AgSbSe2F6 (C2/c): calculated and measured properties

Volume
- calculated, r²SCAN: 18.24 Å³/atom
- experiment: 18.30 Å³/atom (173 K, diffraction)